{"formula": "BiAs3Se6", "sg": "P21/m", "case": "+1.5% biaxial strain parallel to (001), zero out-of-plane strain", "xc": "HSE06", "computed bandgap [eV]": 0.94}
{"formula": "BaTi2O5", "sg": "Pnma", "case": "under uniaxial strain of -0.8% in the [010] direction", "xc": "r2SCAN", "longest Ba bond length in the first coordination shell [Å]": 3.082, "average strain perpendicular to the loading direction [%]": 0.345}
{"formula": "PbBPO5", "sg": "P3121", "xc": "LDA", "computed bandgap [eV]": 4.31}
{"formula": "ordered Mg0.6Cd0.2Zn0.2Se0.2Te0.8", "sg": "Cm", "xc": "evGW0@r2SCAN", "computed bandgap [eV]": 2.77}
{"formula": "Mn5Fe2Pt3", "sg": "P4/mmm", "xc": "LDA (VWN)", "electronic density of states near the Fermi level (within about 0.2 eV) [states/eV per atom]": 0.887, "near-EF spin polarization [%]": 42.66, "maximum local spin moment [μ_B]": 3.476}
{"formula": "Ni6ZnIn", "sg": "P-6m2", "xc": "r2SCAN", "electronic density of states near the Fermi level (within about 0.2 eV) [states/eV per atom]": 0.832, "near-EF spin polarization [%]": -64.17, "maximum local spin moment [μ_B]": 0.440}
{"formula": "Na2Sc2As2O", "sg": "I4/mmm", "case": "under uniaxial strain of +3.6% in the [001] direction", "xc": "PBEsol", "volume per atom [A^3/atom]": 20.2}
{"formula": "Sc4PdAu2Ga", "sg": "R-3m", "xc": "PBEsol", "electronic density of states near the Fermi level (within about 0.2 eV) [states/eV per atom]": 0.725, "G_Hill [GPa]": 39.00, "Hill Young's modulus EH [GPa]": 104.7, "second-order elastic constant C11 [GPa]": 171.0, "second-order elastic constant C12 [GPa]": 88.39, "second-order elastic constant C13 [GPa]": 71.58}
{"formula": "CrRu2", "sg": "C2/m", "case": "(001) plane strained biaxially by -2.4%", "xc": "r2SCAN", "volume per atom [A^3/atom]": 12.5}
{"formula": "CdZn4SeTe4", "sg": "Imm2", "xc": "SG4", "heat of formation [eV/atom]": -0.39}
{"formula": "CrNi3", "sg": "Pmmn", "xc": "r2SCAN", "magnetic moment [μB per atom]": 0.48}
{"formula": "KLa2MnO5", "sg": "Immm", "case": "ferromagnetic alignment", "xc": "LDA", "remark": "doubtful", "volume per atom [A^3/atom]": 14.1}
{"formula": "Hf2Ir2CoNiAl2", "sg": "P-4m2", "case": "+1% uniaxial strain along [100]", "xc": "PBEsol", "magnetic moment [μB per atom]": 0.13}
{"formula": "orthorhombic NiSe2", "xc": "PBEsol", "elastic-constant Debye temperature TD [K]": 294.9, "lab value": "NiSe2 (Pa-3): Debye temperature = 297 K (calorimetric, near 0 K, from T^3 law)"}
{"formula": "Ag2ZnSiSSe3", "sg": "Cm", "case": "(001) plane strained biaxially by +1.2%", "xc": "PBEsol", "volume per atom [A^3/atom]": 23.0}
{"formula": "Mn3FePt2Ni6", "sg": "Pmm2", "xc": "HSE06", "computed bandgap [eV]": 0.00}
{"formula": "PbHg4S3Se2", "sg": "Imm2", "xc": "HSE06", "me* [mₑ]": 0.15}
{"formula": "BaAs3", "sg": "C2/m", "xc": "PBEsol", "volume per atom [A^3/atom]": 26.6}
{"formula": "TiMo2S8", "sg": "C2/m", "case": "on the lattice of ZrMo2S8", "xc": "r2SCAN+rVV10", "computed bandgap [eV]": 0.00}
{"formula": "ordered Pt3Te0.5Se3.5", "sg": "Cm", "xc": "r2SCAN", "remark": "doubtful: it includes the strain energy of another functional's geometry", "heat of formation [eV/atom]": -0.39}
{"formula": "NaAlSe2", "sg": "I-42d", "case": "under uniaxial strain of -1.6% in the [110] direction", "xc": "DD-PBE0", "computed bandgap [eV]": 4.28}
{"formula": "Y8P4TeSe3", "sg": "Imm2", "xc": "AM05", "electronic density of states near the Fermi level (within about 0.4 eV) [states/eV per atom]": 0.365}
{"formula": "D019 MoIr3", "case": "(0001) plane strained biaxially by -0.5%", "xc": "MACE-MPA-0 (machine-learned potential)", "volume per atom [A^3/atom]": 14.4, "lab value": "unstrained MoIr3 (P63/mmc): volume = 14.29 Å³/atom (diffraction)"}
{"formula": "Ag", "sg": "Im-3m", "xc": "PET-OMat-S (machine-learned potential)", "volume per atom [A^3/atom]": 17.9, "lab value": "Ag (Fm-3m): volume = 17.05 Å³/atom (293 K, diffraction)"}